Simulation summary

Q: What does RS-DDH give for In₂Se₃S₂ (Cm)?
A: The theoretical Eg is 2.3 eV.

Q: What does HSE06 give for Sr₃HfZrO₇ (I4mm)?
A: The theoretical Eg is 4.8 eV.

Task: estimate the r2SCAN result for CaBi₂HfO₆ (P-6m2).
Answer: calculated density 7.772 g/cc, mean nearest-neighbour distance 2.154 Å, lattice parameter a 3.769 Å, c-axis lattice parameter 12.72 Å and avg. NN distance at the Bi site (3 neighbors) 2.279 Å

Task: estimate the PBEsol result for Co₃Ni₇ (Amm2) (ε = +2% along [100], all other strain components zero).
Answer: mean nearest-neighbour distance 2.435 Å, shortest Ni–X distance (X in the first shell) 2.427 Å and first-shell Ni bond distance (max.) 2.495 Å

Q: What does PET-MAD-S 1.6 (machine-learned potential) give for YAgTeSe (P2/m) (remark: without LO-TO splitting)?
A: The highest optical phonon frequency at Γ is 192 cm^-1.

Q: What does vdW-DF3-opt2 give for Ta₃NbRu₄ (I4/mmm) (uniaxially strained by +1.6% along [110])?
A: The density of electronic states g(E) within roughly 0.2 eV on either side of the Fermi level is 0.879 states/eV per atom.

Task: estimate the HSE12s result for PuB₁₂ (Fm-3m) (uniaxially strained by +2% along [001]).
Answer: total magnetic moment per atom 0.4 μ_B/atom

Q: What does rev-vdW-DF2 give for AgSbS₂ (Pma2)?
A: The optical reflectance for 589 nm light is 55.98 %, the extinction coefficient k at 589 nm is 3.311, the refractive index at a wavelength of 193 nm is 1.299 and the extinction coefficient k at 193 nm is 1.773.

Task: estimate the SevenNet-0 (machine-learned potential) result for RuAuF₆ (P-31c).
Answer: V/N 15 Å^3/atom

Q: What does BEEF-vdW give for Au₆Si (P4/mmm)?
A: The V/N is 19 Å^3/atom.

Task: estimate the PBEsol result for Y₂FeC₂ (C2/m).
Answer: total magnetic moment per atom 0.1 μ_B/atom

Task: estimate the optB88-vdW result for PuRhIn (P-62m) (remark: not the ground state).
Answer: total magnetic moment per atom 1.7 μ_B/atom

Q: What does r2SCAN give for SiGe₄ (R-3m) (at a pressure of 4.5 GPa)?
A: The electron band mass is 0.28 m₀.

Q: What does LDA give for K₃OsS₄ (I4/mmm)?
A: The density of electronic states g(E) within roughly 0.2 eV on either side of the Fermi level is 0.836 states/eV per atom and the maximum spin magnetic moment on a single atom is 0.000 μ_B.

Task: estimate the PBEsol result for LaMn7O12 (Im-3) (at 2 GPa).
Answer: total magnetic moment per atom 1.4 μ_B/atom
Measurements on LaMn7O12 (C2/m) find a net moment of 0.2 μB/atom (a remanent moment, at a low temperature, by magnetisation measurements, on a polycrystal).

Q: What does Hartree-Fock give for Ca2CdO3 (C2/c) (remark: doubtful: it includes the strain energy of another functional's geometry)?
A: The configurational energy (Immm ordering taken as zero) is 0.151 meV atom⁻¹.

Q: What does r2SCAN give for CuCr₅Se₈ (F-43m)?
A: The V/N is 21 Å^3/atom.

Q: What does LDA give for Ni₅GaSe₂ (I4/mmm) ((001)-plane biaxial strain: -2%)?
A: The density of electronic states g(E) within roughly 0.2 eV on either side of the Fermi level is 0.502 states/eV per atom.

Task: estimate the WC result for AuAlS₂ (P4₂/m) (remark: doubtful: it relaxed to a cell whose proportions differ from the given one's by over 8%).
Answer: softest optical mode frequency at q = 0 (negative if unstable) 47.36 cm^-1

Q: What does r²SCANh give for MgPbSnTe₃ (P3m1) (uniaxially strained by -3% along [0001])?
A: The theoretical Eg is 0.6 eV.

Q: What does r2SCAN give for Na₄UO₅ (I4/m) (uniaxially strained by +0.75% along [001]) (remark: without LO-TO splitting)?
A: The highest optical phonon frequency at Γ is 677 cm^-1.

Q: What does HSEsol give for SrCaPd₂Sn₄Si₂ (C2)?
A: The theoretical Eg is 0.0 eV.

Q: What does PBEsol give for YSbSe₃ (Cc) (remark: doubtful: the gap is so narrow that the bands may be inverted)?
A: The direction-averaged hole mass mh (harmonic mean) is 0.499 m₀.

Task: estimate the HSE06 result for Ca2RhZnO6 (C2/m) (at 10 GPa).
Answer: total magnetic moment per atom 0.3 μ_B/atom